Computed values

## CdNiO2 (space group R-3m), neutral missing oxygen atom, 32 atoms/cell
PBEsol results
remark: doubtful: the moment doesn't fit the electron count, so bands are partly filled on this k-mesh
net spin moment of the cell: 0.844 μB
largest spin moment on one atom: 1.464 μB

## NbMo2 (space group Fmmm), (100) surface, 7.9 Å film
LDA results
work function: 4.28 eV

## ZrTiSe4, antimony substituting for selenium (next to 2 Ti and 1 Zr) in a sheet, sublattice concentration 1/24
PBEsol results
work function: 5.36 eV

## Al3GaSb3As (space group R3m)
revPBE results
mean electron mass: 0.12 m_e

## (11-20)-oriented InAlSb2 surface (space group R3m), 9.0-Å-thick slab
MS2 results
remark: doubtful: it includes the strain energy of another functional's geometry
surface energy: 0.54 J/m2

## (0001)-oriented SnO2 surface (space group P3121), 6.4-Å-thick slab
r2SCAN results
electron affinity: 6.18 eV
observed: SnO2 (P42/mnm): electron affinity = 4.8 eV

## SnSi4C5 (space group R3m), neutral missing carbon atom (site 2 of 5), 30 atoms/cell
r2SCAN results
calculated widest gap near the Fermi level: 0.406 eV
calculated gap between filled and empty levels: 0.000 eV

## (0001)-oriented hcp La surface (space group P63/mmc), 6.0-Å-thick slab
PBEsol results
density of states within about 0.2 eV of the Fermi level: 1.576 states/eV per atom

## AgAl3 (space group C2/m), germanium substituting for aluminum (next to 4 Ag and 8 Al), sublattice concentration 1/27
PBE results
lattice constant a: 9.588 Å
lattice constant b: 2.893 Å
lattice constant c: 4.955 Å
mean distance from the doped site to its 12 nearest neighbours: 2.909 Å
change in volume per atom: 0.231 %

## Ga6Te3Se2S, sheet
PBE+D4 results
remark: doubtful
ionization energy: 5.56 eV

## Pb2ZrTiO6 (space group P4mm)
PBE results
energy of formation: -2.42 eV/atom

## In2GaP2As (space group Imm2), neutral phosphorus antisite on the gallium site, 30 atoms/cell
r2SCAN+D3(BJ) results
remark: doubtful
calculated widest gap near the Fermi level: 0.602 eV

## (1 1 1)-oriented L12 AuCu3 surface (space group Pm-3m), 12.9-Å-thick slab
r2SCAN results
surface energy: 1.31 J/m2

## Sb2S3 (space group Pnma)
HSE06@PBE results
calculated band gap: 1.71 eV
observed: band gap = 1.7 eV (orthorhombic stibnite, single crystal, optical absorption)

## InAl6P7 (space group Cm), neutral P vacancy (site 5 of 7), 42-atom cell, from the pure elements
LDA results
remark: doubtful: it includes the strain energy of another functional's geometry
defect formation energy: 4.36 eV

## SnMoS4 (space group Cm)
PBE+D3(BJ) results
volume: 19.5 Å³/atom